DFT results

Cs₂AgBiIBr₅ (I4mm) by PBEsol => computed lowest direct band-gap energy E_dir 2.065 eV
ZrTi₃O₈ (P2/m), -2% biaxial strain parallel to (010) by r2SCAN => computed lowest direct band-gap energy E_dir 2.459 eV
Cd₆Se₅Te (Cm), +0.75% biaxial strain parallel to (010) by GLLB-SC => computed lowest direct band-gap energy E_dir 0.938 eV
LiFeF3 (Cmc21), +2.4% biaxial strain in the (001) plane by mBJ (remark: doubtful: the gap is so narrow that the bands may be crossed or inverted) => computed lowest direct band-gap energy E_dir 0.101 eV
In3GaTe2Se2 (P3m1), -3.6% biaxial strain in the (0001) plane, other dimensions held by PBE+D3(BJ) => computed lowest direct band-gap energy E_dir 0.166 eV
In2AlSbAs2 (Imm2), on the lattice of In2GaSbAs2 by PBEsol (remark: doubtful: the gap is so narrow that the bands may be crossed or inverted) => computed lowest direct band-gap energy E_dir 0.139 eV
MgCd₄Se₂Te₃ (I4̄m2) by mBJ => computed lowest direct band-gap energy E_dir 1.925 eV
Ge₆STe₅ (P1), under biaxial strain of +1.5% in the (001) plane, other dimensions fixed by HSE06@PBE => computed lowest direct band-gap energy E_dir 0.930 eV
Sc₂TiSiO₇ (Cm) by PBEsol => computed lowest direct band-gap energy E_dir 4.157 eV
wurtzite boron nitride, -0.75% biaxial strain parallel to (0001) by HSE06@PBE => computed lowest direct band-gap energy E_dir 10.07 eV [measured: BN (hexagonal (layered), P63/mmc): smallest direct gap 6.42 eV (film, 300 K, photocurrent excitation spectroscopy)]
MgZrTiO₅ (Amm2), [100], [010] shear strain component = +1.5% by PBEsol => computed lowest direct band-gap energy E_dir 3.203 eV
hafnium dioxide (Pnma) by PBE0 => computed lowest direct band-gap energy E_dir 6.825 eV [measured: HfO2 (phase not stated): smallest direct gap 5.9 eV]
cristobalite-type boron orthophosphate (I4̄) by LDA => computed lowest direct band-gap energy E_dir 7.387 eV
Zr₃HfO₈ (Pmm2), +2% [001] uniaxial strain by HSE06@PBE => computed lowest direct band-gap energy E_dir 6.310 eV
Ti2Si3C5 (P3m1), +0.8% uniaxial strain along [1-100] by PBEsol => computed lowest direct band-gap energy E_dir 1.105 eV
cadmium(II) sulfide (P6₃/mmc) by LDA => computed lowest direct band-gap energy E_dir 0.344 eV [measured: CdS (P63mc): band gap 2.5 eV]
In₃P₂As (P3m1), +2% biaxial strain parallel to (0001) by PBE0 => computed lowest direct band-gap energy E_dir 1.774 eV
Hf₂ZrTiSe₈ (I4̄) by r2SCAN => computed lowest direct band-gap energy E_dir 0.480 eV
YSc2AlN4 (R3m) by PBE => computed lowest direct band-gap energy E_dir 1.361 eV
MgZnHf₂O₆ (R3) by PBEsol => computed lowest direct band-gap energy E_dir 4.487 eV
Sr₂ZnTeO₆ (C2/m) by PBE0@PBE => computed lowest direct band-gap energy E_dir 3.968 eV [measured: band gap 4.14 eV (powder, 298 K, diffuse reflectance)]
cubic BaZrO3 (Pm-3m), +1.2% biaxial strain in the (110) plane by PBE0@PBE => computed lowest direct band-gap energy E_dir 5.804 eV [measured: unstrained BaZrO3 (cubic perovskite, Pm-3m): smallest direct gap 4.89 eV (UV-visible transmittance)]
WZ gallium monoarsenide by HSE06 => computed lowest direct band-gap energy E_dir 1.034 eV [measured: GaAs (zincblende, F-43m): band gap 1.43 eV]
barium calcium tungsten oxide (I4/m) by r2SCAN => computed lowest direct band-gap energy E_dir 3.341 eV [measured: band gap 3.6 eV (powder, diffuse reflectance)]
AlBN₂ (P3m1) by GW (G0W0@PBE) => computed lowest direct band-gap energy E_dir 6.654 eV
PbFCl-type BaFCl by LDA => computed lowest direct band-gap energy E_dir 5.052 eV
SiGeO4 (P21/c), +0.75% biaxial strain in the (001) plane by HSE06@PBE => computed lowest direct band-gap energy E_dir 4.980 eV
cadmium metastannate (R32), -1.5% biaxial strain parallel to (0001) by HSE06 => computed lowest direct band-gap energy E_dir 2.202 eV [measured: unstrained CdSnO3 (Pnma): band gap 3.0 eV (powder)]
Ge₃CO₈ (C2), in the unit cell of Si₃CO₈ by HSE03 => computed lowest direct band-gap energy E_dir 5.136 eV
ZnO (P42/mnm), +1% biaxial strain in the (001) plane by PW91 => computed lowest direct band-gap energy E_dir 0.935 eV [measured: unstrained ZnO (P63mc): band gap 3.4 eV (298 K)]
SnSSe (P63mc), +0.8% biaxial strain in the (0001) plane by B3PW91 => computed lowest direct band-gap energy E_dir 2.011 eV
silicon(IV) oxide (P1), -2.4% biaxial strain parallel to (001) by GLLB-SC => computed lowest direct band-gap energy E_dir 10.32 eV [measured: unstrained SiO2 (P42/mnm): optical gap 8.75 eV (single crystal, 290 K, optical absorption threshold)]